DFT results

## tetragonal NbPt<sub>6</sub>In (#123), neutral indium vacancy (V<sub>In</sub>), 32-atom supercell, referenced to the pure elements
PBEsol results
E<sub>form</sub>: 2.2 eV

## monoclinic Ga<sub>4</sub>N<sub>3</sub>As (#6), neutral gallium vacancy (V<sub>Ga</sub>) (site 7 of 8), supercell of 32 atoms
HSE06 results
density of electronic states g(E) within roughly 0.4 eV on either side of the Fermi level: 0.078 states/eV per atom

## Ni3In (P63/mmc), Y substituting for In, 1 in 6
HSE06 results
remark: doubtful: the average over energy may be far from the value at the Fermi level itself, and can even change the other way
spin polarization near E<sub>F</sub>: -27.90 %

## monoclinic BaSb<sub>2</sub>P (#12)
SOGGA11 results
remark: doubtful: it relaxed to a cell whose proportions differ from the given one's by over 8%
density of electronic states g(E) within roughly 0.4 eV on either side of the Fermi level: 0.225 states/eV per atom

## rhombohedral Ta<sub>2</sub>RhC (#166), neutral tantalum vacancy (V<sub>Ta</sub>), 28-atom supercell, referenced to the pure elements
r2SCAN+SOC results
remark: doubtful: it includes the strain energy of another functional's geometry
E<sub>form</sub>: 3.5 eV

## Ta7VC8 (P-1), N substituting for C (site 4 of 4), 1 in 16
N12 results
density of electronic states g(E) within roughly 0.4 eV on either side of the Fermi level: 0.344 states/eV per atom

## Mg2Pb3S3Se2 (R3m), (11-20) surface, 8.1 Å film
AM05 results
remark: doubtful: the cells may differ in a second way, such as a distortion that only some of them made, so their differences needn't come from the stated change
ionization potential: 4.9 eV

## monoclinic Li<sub>3</sub>OsO<sub>4</sub> (#12), (010) face, 5.8 Å slab
N12 results
remark: not the ground state; doubtful: it includes the strain energy of another functional's geometry
surface energy per unit area: 1.1 J/m²

## SrMgGe (Pnma), (001) surface, 4.2 Å film
HISS results
calculated lowest direct bandgap: 0.732 eV

## Ni5Cu3In4 (P3m1)
r2SCAN results
density of electronic states g(E) within roughly 0.4 eV on either side of the Fermi level: 0.533 states/eV per atom

## TaW2 (C2/m)
N12 results
density of electronic states g(E) within roughly 0.2 eV on either side of the Fermi level: 0.424 states/eV per atom

## tetragonal BaTiNiP<sub>2</sub> (#119)
OFR2 results
calculated energy gap between occupied and unoccupied states: 0.037 eV

## monoclinic Sc<sub>6</sub>Bi<sub>3</sub>TeS<sub>2</sub> (#12)
PBEsol results
density of electronic states g(E) within roughly 0.4 eV on either side of the Fermi level: 0.548 states/eV per atom
Voigt–Reuss–Hill shear modulus: 41.21 GPa
modulus of elasticity (Hill average): 104.8 GPa
highest zone-center phonon frequency of the computed cell: 287.1 1/cm
energy relative to the composition-weighted average of Sc<sub>2</sub>BiTe and Sc<sub>2</sub>BiS in their R-3m forms: 21.63 meV per atom
polycrystalline Poisson's ratio ν (Hill average): 0.272

## cubic NiAlP (#216), (110) face, 7.7 Å slab
r2SCAN results
density of electronic states g(E) within roughly 0.2 eV on either side of the Fermi level: 0.195 states/eV per atom

## tetragonal ZrTi<sub>2</sub>In<sub>5</sub> (#139), (100) face, 4.3 Å slab
PBEsol results
surface energy per unit area: 1.3 J/m²

## hexagonal KZnP (#194), (11-20) face, 8.1 Å slab
HSE06 results
electron affinity: 2.1 eV

## monoclinic NaBiZr<sub>2</sub>O<sub>6</sub> (#12), neutral oxygen vacancy (V<sub>O</sub>) (3-fold site), 30-atom supercell, referenced to the pure elements
r2SCAN results
E<sub>form</sub>: 4.4 eV

## monoclinic La<sub>2</sub>IrRu<sub>2</sub>Ni (#12)
PBEsol results
formation enthalpy: -0.3 eV/atom

## Ga2Al2PAs3 (Amm2), In substituting for Al (next to 2 As and 2 P), 1 in 8
WC results
remark: doubtful: it includes the strain energy of another functional's geometry
substitutional energy: 0.6 eV

## orthorhombic SiSe (#36), free-standing 2D crystal, 1 monolayer
HISS results
calculated VBM–CBM gap: 1.6 eV

## monoclinic ZrV<sub>6</sub>Fe<sub>2</sub> (#12)
r2SCAN results
density of electronic states g(E) within roughly 0.4 eV on either side of the Fermi level: 0.904 states/eV per atom

## 3R-GaSe, indium replacing gallium (In<sub>Ga</sub>) (site 2 of 2), 1-in-14 replacement
HSE06+D3(BJ) results
calculated maximum gap around the Fermi energy: 1.788 eV
calculated energy gap between occupied and unoccupied states: 1.788 eV
experimental value: undoped GaSe (R3m): band gap 2.0 eV

## TiWB2 (Pmc21), (010) surface, 4.5 Å film
r2SCAN results
density of electronic states g(E) within roughly 0.2 eV on either side of the Fermi level: 0.451 states/eV per atom

## orthorhombic Rh<sub>2</sub>Ni<sub>3</sub> (#71), (001) face, 6.4 Å slab
HSE12s results
remark: doubtful: it includes the strain energy of another functional's geometry
surface energy per unit area: 1.3 J/m²

## orthorhombic Nb<sub>2</sub>MoWPt<sub>2</sub>Al<sub>10</sub> (#42)
MS-B86bl results
remark: doubtful: it includes the strain energy of another functional's geometry
energy relative to the composition-weighted average of NbMoPtAl<sub>5</sub> and NbWPtAl<sub>5</sub> in their Pmm2 forms: -0.617 meV per atom

## monoclinic Zr<sub>2</sub>N<sub>2</sub>O (#12), (110) face, 11.7 Å slab
vdW-DF2 results
ionization potential: 5.3 eV

## tetragonal Y<sub>3</sub>Pd<sub>2</sub> (#127), (100) face, 3.8 Å slab
PBEsol results
surface energy per unit area: 1.3 J/m²

## monoclinic NiPtBi<sub>2</sub>O<sub>8</sub> (#10), tin replacing bismuth (Sn<sub>Bi</sub>), 1-in-4 replacement
TM results
remark: doubtful: it includes the strain energy of another functional's geometry
substitutional energy: -2.0 eV

## rhombohedral Ni<sub>3</sub>Ge<sub>2</sub> (#166), (0001) face, 18.3 Å slab
HSE06 results
density of electronic states g(E) within roughly 0.2 eV on either side of the Fermi level: 0.386 states/eV per atom

## Hf2PtSe3Te3, Br substituting for Se (site 2 of 3) in a sheet, 1 in 9
LDA results
remark: doubtful
electron work function: 5.4 eV

## tetragonal Au<sub>5</sub>Cu<sub>3</sub> (#123), (110) face, 10.0 Å slab
MACE-MPA-0 (machine-learned potential) results
surface energy per unit area: 1.0 J/m²

## Mg3Y3Ir2Au (P-62m), (10-10) surface, 6.4 Å film
r2SCAN results
surface energy per unit area: 1.3 J/m²